wurtzite GaN in P6_3mc, hexagonal by GGA-PBE -> formation enthalpy -0.5 eV atom⁻¹; vs experimental value: formation enthalpy = -37.7 kcal/mol (standard heat of formation extracted from N2 equilibrium pressure curve, equilibrium N2 pressure)
PtPdZn2 in Pmmm, orthorhombic by GGA-PBEsol -> formation enthalpy -0.6 eV atom⁻¹
HfZrGe2O8 in I-4 by GGA-PBEsol (remark: doubtful: it includes the strain energy of another functional's geometry) -> formation enthalpy -2.7 eV atom⁻¹
ordered In1.5Ga0.5S3 in R3, rhombohedral by MACE-MPA-0 (machine-learned potential) -> formation enthalpy -0.5 eV atom⁻¹
CaAg in Cmcm by DFT-LDA (remark: doubtful: it includes the strain energy of another functional's geometry) -> formation enthalpy -0.3 eV atom⁻¹; vs experimental value: formation enthalpy = -56 kJ/mol (by solution calorimetry)
Ga4AlP4Sb in Cm, monoclinic by SevenNet-l3i5 (machine-learned potential) -> formation enthalpy -0.4 eV atom⁻¹
PtSeS in P2_1/c, monoclinic by GGA-PBEsol -> formation enthalpy -0.3 eV atom⁻¹
PdNb2S6, two-dimensional structure by GGA-PBE -> formation enthalpy -0.8 eV atom⁻¹
1T-HfS2 in P-3m1, sheet, 1 layer by SevenNet-0+D3(BJ) (machine-learned potential) -> formation enthalpy -1.6 eV atom⁻¹
TiSiO4 in Cmmm, orthorhombic by GGA-PBEsol -> formation enthalpy -2.9 eV atom⁻¹
ordered Zr0.5Ti0.5Si in P2_1/m, monoclinic by DFT-LDA -> formation enthalpy -0.9 eV atom⁻¹
Si2Se3S in C2 by PET-OMat-S (machine-learned potential) -> formation enthalpy -0.5 eV atom⁻¹